Simulation summary

We ran r2SCAN+D3(BJ)-ATM on InGa₂P₂As in #1 (remark: doubtful: it includes the strain energy of another functional's geometry) and found that its energy of formation is -0.43 eV per atom.
Measurements on unstrained LaScO3 (Pnma) find a band gap of 6.0 eV (onset of optical conductivity). When perovskite LaScO₃ (under uniaxial strain of +1.2% in the [010] direction) is calculated with DFT-r2SCAN, the calculated band gap is 4.49 eV.